compound, space group, case, theory, cell volume per atom [Å³/atom], measured
HfNiBi, "F4̄3m, no. 216", -, HSE06 hybrid DFT, 20, -
TiNi₂As₂, "P3̄m1, no. 164", -, PET-OMat-S (machine-learned potential), 15, -
Ga3AlPAs3, Pmm2, +3% biaxial strain in the (001) plane, GFN1-xTB (tight binding), 24, -
chalcopyrite CuGaSe2, I-42d, -0.5% biaxial strain in the (100) plane, r2SCAN meta-GGA, 22, "unstrained CuGaSe2 (I-42d): volume 21.76 Å³/atom (293 K, diffraction)"
Hf2Nb2Al3, P6/mmm, -, HISS, 18, -
CsHF, C2/m, at 1.5 GPa, PET-OMat-S (machine-learned potential), 21, -
BaRh₂Sn, "R3̄m, no. 166", uniaxial strain ∥ [0001]: +1.5%, r2SCAN meta-GGA, 26, -
Ti₄RhCu, "P4/mmm, no. 123", -, DFT (PBEsol), 15, -
Ta₂Zr₂GeSi, "P4mm, no. 99", -, HSE06 hybrid DFT, 18, -
In₆SbAs₅, "Cm, no. 8", -, r2SCAN meta-GGA, 30, -
aluminum trichloride (AlCl₃), "R3̄, no. 148", at 3 gigapascals, HSE06+D3(BJ), 20, AlCl3 (C2/m) at ambient pressure: volume 22.09 Å³/atom (diffraction)
Ba₂AuN, "R3m, no. 160", -, DFT (PBEsol), 27, -
Ag₈In₃Sn, "Imm2, no. 44", -, DFT (PBEsol), 19, -
ZrNi₆Al, "P4/mmm, no. 123", -, rMS-RPBEl, 12, -
Ti₆Cd₂Cu, "Fmmm, no. 69", uniaxial strain ∥ [010]: +1.5%, r2SCAN meta-GGA, 17, -
AlB2-type CaSi2, P6/mmm, at 5 GPa, HISS, 19, CaSi2 (P-3m1) at ambient pressure: volume 22.25 Å³/atom (diffraction)
Ga₃NPSb, "P3m1, no. 156", -, r2SCAN meta-GGA, 20, -
BaMgSi3, I-4m2, -, r2SCAN meta-GGA, 22, -
D03 Fe₃Ge, -, biaxially strained by +1% in the (110) plane, DFT (PBEsol), 11, unstrained Fe3Ge (P63/mmc): volume 12.21 Å³/atom (diffraction)
MnP-type iridium monosilicide, -, -, DFT (PBEsol), 14, volume 13.99 Å³/atom (diffraction)
Rb2NbSeBr3Cl2, Fmm2, -, PET-MAD-S 1.6 (machine-learned potential), 31, -
InGa₃P₂Sb₂, "Pm, no. 6", uniaxial strain ∥ [100]: -3%, r2SCAN meta-GGA, 25, -
Mg₃ZnO₄, "P4/nmm, no. 129", -, PET-OMAD-S (machine-learned potential), 9, -
LaRh₂PtB, "P4/mmm, no. 123", -, HSE06 hybrid DFT, 16, -
TiGe₃O₈, "P4̄m2, no. 115", -, r2SCAN meta-GGA, 22, -
AuZn, "P4/nmm, no. 129", -, PET-MAD-S 1.6 (machine-learned potential), 16, AuZn (Pm-3m): volume 15.48 Å³/atom (diffraction)
MgTiCu₄, "F4̄3m, no. 216", -, r2SCAN meta-GGA, 14, -
MgBeSbH, P3m1, -, PET-OMAD-S (machine-learned potential), 15, -
LiVOsPb, "F4̄3m, no. 216", -, PET-MAD-S 1.6 (machine-learned potential), 16, -
wurtzite zinc telluride, -, uniaxial strain ∥ [112̄0]: -1.5%, r2SCAN meta-GGA, 28, unstrained ZnTe (P63mc): volume 27.59 Å³/atom (diffraction)
Ti₃S, "R3̄c, no. 167", -, PBEsol+U, 18, -
cubic SrF2, Fm-3m, -, BEEF-vdW, 17, volume 16.26 Å³/atom (diffraction)